Calculated properties

With r2SCAN, we obtain for CuInTe2 (Pmn21) (-1.5% biaxial strain in the (001) plane) a volume of 30.1 Å³ per atom. When unstrained CuInTe2 (I-42d) is measured, the volume is 29.33 Å³/atom (diffraction).
With MACE-MPA-0 (machine-learned potential), we obtain for Ba4RhP (No. 12) (under biaxial strain of -1.6% in the (001) plane) a volume of 46.8 Å³ per atom.
Calculations on VSnTaS6 (No. 8) with rev-vdW-DF2 yield a volume of 20.0 Å³ per atom.
Calculations on Te3Se4 (No. 12) (P = 3 GPa) with r2SCAN+D3(BJ) yield a volume of 27.3 Å³ per atom.
With r2SCAN, we obtain for cubic perovskite BaNbO3 (Pm-3m) (at 2 GPa) a volume of 13.6 Å³ per atom. In experiments on BaNbO3 (Pm-3m) at ambient pressure, the volume is 13.18 Å³/atom (diffraction).
Calculations on FeCoPdNi (P2/m) (+1% biaxial strain in the (001) plane) with EAM (force field) yield a volume of 12.4 Å³ per atom.
With HSE06+D3, we obtain for C26H18Se2 (P-1) (at 4 GPa) a volume of 8.8 Å³ per atom. Measurements on C26H18Se2 (P-1) at ambient pressure find a volume of 11.06 Å³/atom (292 K, diffraction).
With PET-OMAD-S (machine-learned potential), we obtain for Cd3ZnSTeSe2 (No. 38) a volume of 27.1 Å³ per atom.
Calculations on Sc2S2Se (No. 166) with rev-vdW-DF2 yield a volume of 22.2 Å³ per atom.
Calculations on LaY2ScP4 (No. 74) (ordering with Imma symmetry, 46% of pairs unlike) with PBEsol yield a volume of 22.2 Å³ per atom.
Calculations on Zn3Hg5Se4Te4 (No. 156) (ordering with Cm symmetry, 50% of pairs unlike) with r2SCAN yield a volume of 29.9 Å³ per atom.
With PBEsol, we obtain for Cs3Cl2Br (No. 187) (uniaxial strain ε = +0.8% along [0001]) a volume of 42.6 Å³ per atom.
Calculations on InBAsSb (P4/mmm) with SCAN yield a volume of 20.3 Å³ per atom.
Calculations on Ba2ZnAsBi (No. 11) (under biaxial strain of -3% in the (010) plane) with PBEsol yield a volume of 33.2 Å³ per atom.
Calculations on CsRb2Au3Sb2 (R-3m) with WC yield a volume of 32.9 Å³ per atom.
Calculations on V3Ni (Pm-3n) (-1% uniaxial strain along [111]) with SG4 yield a volume of 12.3 Å³ per atom.
Calculations on LaLuCu2O5 (No. 8) with MACE-MPA-0 (machine-learned potential) yield a volume of 13.1 Å³ per atom.
Calculations on Ti5Co6Cu (No. 71) with r2SCAN yield a volume of 12.4 Å³ per atom.
With LDA, we obtain for cubic perovskite KNbO3 a volume of 12.4 Å³ per atom. In experiments on KNbO3 (P4mm), the volume is 12.98 Å³/atom (diffraction).
Calculations on C3H7NO2 (P-1) (at 1 GPa) with r2SCAN+D3(BJ)-ATM yield a volume of 8.2 Å³ per atom. Experimentally, C3H7NO2 (P-1) at ambient pressure has a volume of 9.91 Å³/atom (diffraction).
With EAM (force field), we obtain for L12 PdCu3 (Pm-3m) (-1.5% uniaxial strain along [110]) a volume of 12.6 Å³ per atom. As measured, unstrained PdCu3 (Pm-3m) has a volume of 12.56 Å³/atom (diffraction).
With PBEsol, we obtain for Hf2Mn (No. 12) a volume of 17.6 Å³ per atom.
With SevenNet-0 (machine-learned potential), we obtain for VFe2 (No. 139) a volume of 11.4 Å³ per atom.
With PET-OMat-S (machine-learned potential), we obtain for AlB6Sb7 (No. 146) a volume of 19.9 Å³ per atom.
With r2SCAN, we obtain for fergusonite YNbO4 (No. 15) a volume of 12.3 Å³ per atom. In experiments on it, the volume is 12.36 Å³/atom (diffraction).
Calculations on C3H12GaN (No. 160) (P = 2 GPa) with LDA yield a volume of 7.4 Å³ per atom. When C3H12GaN (R3m) at ambient pressure is measured, the volume is 9.78 Å³/atom (150 K, diffraction).
Calculations on PtPd3Ga4 (No. 146) with vdW-DF3-opt2 yield a volume of 14.9 Å³ per atom.
With PBEsol, we obtain for MgAgAs-type TiPtGe a volume of 17.3 Å³ per atom.
With HSE06, we obtain for NiPd3Au2Sn8 (Pm) a volume of 21.3 Å³ per atom.
With r2SCAN+SOC, we obtain for Ba2Pd4As3Sb (No. 115) a volume of 22.0 Å³ per atom.
With PET-OMAD-S (machine-learned potential), we obtain for Cu4In4Se7S (Imm2) (-2.4% uniaxial strain along [010]) a volume of 23.5 Å³ per atom.
With r2SCAN, we obtain for In2SnP (No. 194) a volume of 24.6 Å³ per atom.